Computed values

Compound & Space group & Functional & Atomic volume [Å3/atom] & experiment \\
\hline
Al & Fm-3m & SevenNet-l3i5 (machine-learned potential) & 16.5 & volume 16.60 Å³/atom (diffraction) \\